Calculated properties

Within GGA-PBEsol, manganese oxide (Mn2O3) [R-3c, #167] (spin-unpolarized) is found to have an a-axis length of 4.546 angstrom, a length of lattice vector c of 14.05 angstrom, a D_calc of 6.254 g/cm³ and an avg. NN distance rNN of 1.854 angstrom. When Mn2O3 (cubic, Ia-3) is measured, the density is 5 g/cm³ (298 K).
ordered Sn0.75Si0.25O2 [R-3, #148] ((0001) biaxial strain, ε = +0.5%) was studied in optB88-vdW, where its effective mass of electrons equals 0.12 m_e.
Within GGA-PBE, ordered W0.5Mo0.5Ru3 [P-6m2, #187] is found to have an a-axis length of 5.499 angstrom, a length of lattice vector c of 4.361 angstrom, a D_calc of 12.89 g/cm³, an avg. NN distance rNN of 2.697 angstrom, a shortest Mo nearest-neighbour distance of 2.696 angstrom and a maximum first-shell bond length around molybdenum of 2.750 angstrom.
Within DFT-LDA, ferroelectric LiTaO3 [R3c, #161] is found to have a cell volume per atom of 10 Å³/atom. As measured, it has a volume of 10.56 Å³/atom (diffraction).
tantalum vanadium oxide (TaVO5) [Pmn21, #31] (in the unit cell of TaNbO5) was studied in GGA-PBEsol, where its avg. NN distance rNN equals 1.819 angstrom and its mean distance d_avg of the 6 nearest atoms from the V site equals 1.985 angstrom.
magnesium lanthanum niobium oxide (Mg2LaNbO6) [C2/m, #12] was studied in SCAN, where its calculated Eg^dir equals 3.508 eV.
Within GGA-PBEsol, mercury manganese oxide (Hg2Mn3O8) [C2/m, #12] (remark: doubtful) is found to have a hole effective mass mh* harmonically averaged over directions of 4.699 m_e.
strontium titanium ruthenium oxide (Sr2TiRuO6) [P4/mcc, #124] was studied in GGA-PBE, where its density of states within about 0.4 eV of the Fermi energy equals 0.384 states/eV per atom.
Within BLYP, strontium tin titanium oxide (Sr2SnTiO6) [P4/mmm, #123] is found to have a calculated Eg^dir of 2.813 eV.
Within GGA-PBE, a sheet of Cr2IBr5 (-1% biaxial strain in its plane) is found to have a highest spin moment of any atom of 2.892 Bohr magnetons.
Ga2AlSb3 [Imm2] (-3% uniaxial strain along [100]) was studied in GGA-PBEsol, where its maximum first-shell bond length around aluminum equals 2.669 angstrom and its average strain perpendicular to the loading direction equals 0.725 %.
Within GGA-PBE, Na2H2NI [Pm, #6] is found to have a density of states within about 0.2 eV of the Fermi energy of 0.121 states/eV per atom.
potassium lanthanum hafnium oxide (KLaHf2O6) [I-42m, #121] (under uniaxial strain of -1.5% in the [001] direction) was studied in HSE06@PBE, where its calculated Eg^dir equals 5.939 eV.
Within PET-MAD-S 1.6 (machine-learned potential), Sr3Ge2As4 [P21/c, #14] ((001) biaxial strain, ε = -2%) is found to have a cell volume per atom of 27 Å³/atom. Experiment gives unstrained Sr3Ge2As4 (P21/c) a volume of 27.21 Å³/atom (diffraction).
Within GGA-PBE, a nanosheet of ordered WS1.5Se0.5 (remark: doubtful) is found to have an IP of 5.3 eV.
Sn2GeSeTe2 [P3m1] (+3% shear strain between [1-100] and [0001]) was studied in GGA-PBE, where its strain energy equals 1.882 meV atom⁻¹ and its τ equals 0.678 GPa.
Within MACE-MPA-0 (machine-learned potential), TiCrAlC [P3m1] (P3m1 order with 33% unlike pairs) is found to have a cell volume per atom of 12 Å³/atom.
Within GGA-PBE, Ag3AsSe3 [R3c] is found to have an a-axis length of 11.43 angstrom, a length of lattice vector c of 9.264 angstrom, a D_calc of 6.039 g/cm³ and an avg. NN distance rNN of 2.508 angstrom. As measured, it has a = 11.299, c = 8.759 Å (diffraction).
titanium cobalt germanide (Ti4Co7Ge6) [Im-3m, #229] was studied in r2SCAN meta-GGA, where its density of states within about 0.4 eV of the Fermi energy equals 0.541 states/eV per atom.
Ca3Ag3P2Sb [P-6, #174] was studied in r2SCAN+D3(BJ), where its cell volume per atom equals 21 Å³/atom.
3R-MoSSe [R3m] (-3% biaxial strain in the (0001) plane) was studied in MACE-MPA-0+D3(BJ) (machine-learned potential) (remark: without LO-TO splitting), where its highest optical phonon frequency at Γ equals 445 cm⁻¹. Experimentally, MoSSe (Janus 2H-type monolayer, P3m1) has a highest zone-centre phonon of 441 cm⁻¹ (monolayer, 298 K, Raman).
ordered Zr0.5Ti0.5N [R-3m, #166] (uniaxial ε_[11-20] = -3.6%, ε⊥ = 0) was studied in GGA-PBE, where its avg. NN distance rNN equals 2.149 angstrom, its shortest N nearest-neighbour distance equals 2.120 angstrom and its maximum first-shell bond length around nitrogen equals 2.264 angstrom.
Within GW (G0W0@PBE), ordered Sc0.5In0.5N [P4/mmm, #123] is found to have a calculated energy band gap of 1.2 eV.
Within GGA-PBE, yttrium indium nitride (YInN2) [P4/mmm, #123] (under uniaxial strain of -1% in the [110] direction) is found to have an average strain perpendicular to the loading direction of 0.265 %.